When CdHg3STe3 (Pmm2) is calculated with HSE12s, the computed energy gap is 0.3 eV.

We ran GW (G0W0 from r2SCAN) on BaLa2O4 (Cmcm) (+1.5% uniaxial strain along [100], other dimensions held) and found that its computed energy gap is 3.9 eV.

We ran PBE0 on BaSi7P10 (P1) (+0.8% biaxial strain in the (001) plane) and found that its computed energy gap is 2.1 eV.

When C8H6Se2 (P21/c) (at 1 GPa) is calculated with B1WC, the computed energy gap is 3.3 eV.

We ran PBEsol+DMFT on ZrCrNi4Te6 (Pm) and found that its computed energy gap is 0.0 eV.

We ran HSE on η-Mn3N2 (I4/mmm) (spins alternating (110) planes) and found that its computed energy gap is 0.0 eV.

We ran LDA (VWN) on GeBi2Te4 (R-3m) (+2% biaxial strain in the (10-10) plane) and found that its computed energy gap is 0.7 eV. When unstrained GeBi2Te4 (R-3m) is measured, the band gap is 0.23 eV.

We ran M06-SX on AgPdSn (F-43m) (on the lattice of AgAuSn) and found that its computed energy gap is 0.0 eV.

When Fr2ZrH6 (P-3m1) is calculated with TASK, the computed energy gap is 3.0 eV.

We ran HSE on Sc4SbTeSeS (P2/m) and found that its computed energy gap is 0.0 eV.

We ran GGA-PBEsol on OsRuRh8 (P2/m) (-1% biaxial strain in the (100) plane) and found that its computed energy gap is 0.0 eV.

We ran r²SCAN on Ni4Au3In3 (P2/m) and found that its computed energy gap is 0.0 eV.

When PbSnCdSe3 (Imm2) is calculated with GW (G0W0 from r2SCAN), the computed energy gap is 0.4 eV.

We ran HSE on Tl2MnSiSe4 (I-42m) and found that its computed energy gap is 1.2 eV.

We ran TM on CaLi2Ga (Fm-3m) and found that its computed energy gap is 0.0 eV.

When BiF3 (P63/mmc) (at 5 GPa) is calculated with GGA-PBEsol, the computed energy gap is 5.4 eV.

When In3AlP2Sb2 (C2) is calculated with PBEsol+D3(BJ), the computed energy gap is 0.0 eV.

When LaMnSi (P4/nmm) is calculated with LDA, the computed energy gap is 0.0 eV.

When C14H14PtO16 (P-1) is calculated with r²SCAN, the computed energy gap is 1.9 eV.

We ran AM05 on Zr2WTi2C5 (R3m) (-1% uniaxial strain along [0001]) and found that its computed energy gap is 0.0 eV.

When Ag9Pt (Pmmm) is calculated with HSE, the computed energy gap is 0.0 eV.

We ran HSE on vacancy-ordered double perovskite Cs2PtCl6 (Fm-3m) and found that its computed energy gap is 3.5 eV. Experiment gives it an optical gap of 2.16 eV (powder).

When PbHg3S2Se2 (Pmm2) (Amm2 order) is calculated with TPSS, the computed energy gap is 0.6 eV.

We ran rev-vdW-DF2 on Lu2Te3 (R-3m) and found that its computed energy gap is 0.8 eV.